Calculated properties

CsErZnSe3 in Cmcm, No. 63
functional: rev-vdW-DF2
remark: 4f levels left out
computed least direct gap: 2.08 eV
experiment: optical gap = 2.56 eV (for the face normal to the 10.9 Å axis, at an unstated temperature, by optical absorption, on a single crystal)

zinc antimonate (ZnSb2O6) in P42/mnm, No. 136
functional: HSE06 hybrid DFT
computed least direct gap: 2.83 eV
experiment: band gap = 3.31 eV (single crystal, 295 K, UV-vis absorption edge)

K2ZnSn2Se6 in P4/ncc, No. 130
functional: HSEsol
computed least direct gap: 2.59 eV

BiMg2VO6 in Pnma, No. 62
functional: HSE06 hybrid DFT
computed least direct gap: 4.70 eV

cristobalite-type BPO4 in I-4, on the r2SCAN structure
functional: HSE06 hybrid DFT
computed least direct gap: 9.75 eV

In2Te3 in Imm2, on the r2SCAN+rVV10 structure
functional: an optimally tuned hybrid with spin-orbit coupling
computed least direct gap: 1.02 eV
experiment: In2Te3 (F-43m): smallest direct gap = 1.14 eV (298 K)

Cs2CdSn3Se8 in P212121, No. 19
functional: B3LYP
remark: it relaxed far from the starting structure
computed least direct gap: 2.63 eV
experiment: band gap = 2.16 eV (orthorhombic)

chalcopyrite copper indium diselenide
functional: HSE06+D3
computed least direct gap: 0.93 eV
experiment: band gap = 1.04 eV (chalcopyrite)

CsAg5Te3 in P42/mnm
functional: B3LYP
computed least direct gap: 1.32 eV

manganese(II,III) oxide (Mn3O4) in I41/amd, No. 141
functional: HSE06+D3
remark: D3 may have made this false
computed least direct gap: 2.91 eV

rock-salt barium oxide, r2SCAN-optimized structure
functional: PBE0
computed least direct gap: 4.05 eV
experiment: smallest direct gap = 3.98 eV (NaCl type, single crystal, 2 K, direct gap at X point)

Cs2CdGe3S8 in P212121, No. 19
functional: optB86b-vdW
computed least direct gap: 2.17 eV
experiment: band gap = 3.38 eV (orthorhombic)

Ga2Sn2S5 in Pna21, No. 33, r2SCAN-optimized structure
functional: DD-RSH-CAM with spin-orbit coupling
computed least direct gap: 2.54 eV

calcium ferrite-type strontium indate
functional: PBE0
computed least direct gap: 4.28 eV
experiment: band gap = 3.6 eV (tunnel structure)

indium fluoride (InF3) in R-3c, No. 167, r2SCAN-optimized structure
functional: QSGW
computed least direct gap: 10.75 eV
experiment: band gap = 8.2 eV

K3Cr2P3S12 in P21/c, No. 14
functional: rVV10
remark: it relaxed far from the starting structure
computed least direct gap: 1.64 eV

Sr2CdGe2OS6 in P-421m, No. 113
functional: r2SCAN meta-GGA
computed least direct gap: 2.92 eV
experiment: band gap = 3.13 eV (tetragonal)

silver chromate (Ag2CrO4) in Pnma, No. 62, r2SCAN-optimized structure
functional: B3LYP
computed least direct gap: 2.88 eV

BeTe in F-43m, on the r2SCAN structure
functional: HSE06 with spin-orbit coupling
computed least direct gap: 4.12 eV
experiment: smallest direct gap = 4.2 eV

EuCdGeSe4 in Ama2, No. 40
functional: r²SCANh
computed least direct gap: 1.10 eV
experiment: band gap = 2.25 eV

defect chalcopyrite cadmium thiogallate in I-4, No. 82
functional: PBE0
computed least direct gap: 3.95 eV
experiment: smallest direct gap = 3.25 eV (thiogallate, 300 K, forbidden transition, optical)

hexagonal yttrium orthoaluminate in P63/mmc, No. 194, r2SCAN-optimized structure
functional: DD-r²SCANH with spin-orbit coupling
computed least direct gap: 7.14 eV

chromium(III) chloride (CrCl3) in C2/m, No. 12
functional: HSE06+D3
remark: D3 may have made this false
computed least direct gap: 3.95 eV
experiment: optical gap = 3.1 eV (monoclinic layered, optical transmission)

marcasite-type RuSb2 in Pnnm, on the r2SCAN structure
functional: G₀W₀@r²SCAN
computed least direct gap: 0.91 eV
experiment: smallest direct gap = 0.79 eV (orthorhombic marcasite-type, single crystal, along c, infrared reflectivity)